TiFeCoSi (space group F4̄3m) (+1.5% biaxial strain in the (001) plane, other dimensions held) was studied in WC, where its calculated band gap equals 0.00 eV.

Within PET-OMat-S (machine-learned potential), MgZn₄S₃Te₂ (space group Imm2) (+1% uniaxial strain along [100]) is found to have a mean atomic volume of 24.5 A^3/atom.

Within r²SCAN+D3(BJ), Sr₂AgGa (space group Amm2) is found to have a mean atomic volume of 30.7 A^3/atom.

Within GAM, ordered Ta₀.₅Nb₀.₅As₂ (space group Cm) (+3% uniaxial strain along [001]) is found to have a mean atomic volume of 18.3 A^3/atom.

1T-hafnium disulfide (space group P3̄m1) (+1% biaxial strain in the (0001) plane) was studied in DFT (LDA) (remark: without LO-TO splitting), where its highest-frequency Γ mode without LO–TO splitting equals 338 cm-1. Measurements on unstrained HfS2 (P-3m1) find a highest zone-centre phonon of 336 cm⁻¹ (single crystal, Raman scattering).

Sr₃Ga₂SnSi (space group Imm2) (+0.75% shear strain between [001] and [100]) was studied in DFT (PBEsol) (remark: without LO-TO splitting), where its highest-frequency Γ mode without LO–TO splitting equals 274 cm-1.

Within SevenNet-0 (machine-learned potential), MgYScNi2 (space group I-4m2) (remark: without LO-TO splitting) is found to have a highest-frequency Γ mode without LO–TO splitting of 281 cm-1.

Within EAM (force field), WTa₂Pt (space group P4/mmm) (remark: doubtful: it relaxed to a cell whose proportions differ from the given one's by over 8%) is found to have a lowest optical-branch frequency at the BZ center (negative for an imaginary mode) of 70.27 cm-1.